{"compound": "monoclinic La₂Ni₃Si₂", "space_group": "P2₁/c", "method": "DFT-r2SCAN", "enthalpy of formation [eV/atom]": -0.71}
{"compound": "tetragonal CaCoRuSi₂", "space_group": "I-4m2", "method": "DFT-r2SCAN", "resistivity × MFP, worst axis [×10⁻¹⁶ Ω m²]": 16.3}
{"compound": "Rb2PbSn2Se4", "space_group": "C2/m", "method": "r²SCAN+rVV10", "electron effective mass along [010] [m₀]": 0.22, "electron effective mass m* along a direction tilted 10° from the reciprocal axis a* [m₀]": 0.46, "m_e* at 10° from c [m₀]": 0.86}
{"compound": "monoclinic Sr₅RhAu₂", "space_group": "C2/c", "method": "DFT-r2SCAN", "enthalpy of formation [eV/atom]": -0.48}
{"compound": "rhombohedral Pt₃Ag₅", "space_group": "R-3m", "method": "DFT-r2SCAN", "enthalpy of formation [eV/atom]": -0.05}
{"compound": "tetragonal Zr₄CuAs", "space_group": "P4/mcc", "method": "DFT-r2SCAN", "real dielectric function ε_1(633 nm)": -1.7, "imaginary part of the dielectric constant at a wavelength of 633 nm": 23}
{"compound": "Co2PaO6", "space_group": "P-31m", "method": "DFT-HSE06", "magnitude of the largest Co magnetic moment within atomic spheres [Bohr magnetons]": 0.98}
{"compound": "monoclinic Ra₂Cu₂ThSe₅", "space_group": "C2/m", "method": "r²SCAN+rVV10", "Se 4p-band center vs. VBM (occupied states) [eV]": -2.77}
{"compound": "C2N3S3", "space_group": "P21/c", "method": "r²SCAN+rVV10", "cell volume per atom [Å3/atom]": 15.0}
{"compound": "monoclinic AgPb₅Br₁₂", "space_group": "C2/m", "method": "r²SCAN+rVV10", "electron effective mass [m₀]": 27.00}
{"compound": "monoclinic distrontium divanadate", "space_group": "C2/m", "expt.": "Sr2V2O7 (P-1): band gap 2.97 eV (powder, UV-visible absorption edge)", "method": "DFT-r2SCAN", "r2SCAN band gap without spin-orbit coupling [eV]": 3.70}
{"compound": "triclinic C₁₀H₄Br₄N₂", "space_group": "P-1", "method": "r²SCAN+rVV10 shifted to the HSE06 gap", "n(0)": 1.86, "optical dielectric constant": 3.46, "real refractive index (589 nm)": 1.91, "birefringence in the long-wavelength limit": 0.131, "birefringence Δn at 589 nm": 0.142, "Abbe's number": 22}
{"compound": "monoclinic Cs₂RuO₂F₄", "space_group": "C2/m", "method": "DFT-r2SCAN", "convex hull distance ΔE_hull [meV/atom]": 0.0, "cohesive energy [eV/atom]": 4.04, "density [g/cm³]": 4.70}
{"compound": "triclinic V₄Mo₂O₁₃", "space_group": "P1", "method": "r²SCAN+U shifted to the HSE06 gap", "theoretical optical absorption onset relative to E_g [eV]": 0.07, "direct optical absorption onset E_onset at 10 μm⁻¹ [eV]": 1.79, "direct contribution to the absorption coefficient at 589 nm [per μm]": 17, "ideal solar cell efficiency for a 0.5 μm thick absorber with direct absorption only [%]": 31.3}
{"compound": "rhombohedral LiTl₂Pu₃O₁₂", "space_group": "R-3m", "method": "DFT-r2SCAN", "convex hull distance ΔE_hull [meV/atom]": 111, "cohesive energy [eV/atom]": 4.85, "density [g/cm³]": 7.47, "formation enthalpy with spin-orbit coupling [eV/atom]": -2.166}
{"compound": "hexagonal ScHfPt₄Al₂", "space_group": "P-6m2", "method": "DFT-r2SCAN", "plasma energy ħω_p [eV]": 4.51, "root mean square (RMS) electron velocity on the Fermi surface [×10⁵ m/s]": 4.94, "figure of merit ρ_0λ [×10⁻¹⁶ Ω m²]": 13.6, "minimum unscreened plasma frequency [eV]": 3.08, "maximum Drude plasma frequency [eV]": 5.08, "ρ_0λ along the best axis [×10⁻¹⁶ Ω m²]": 10.8}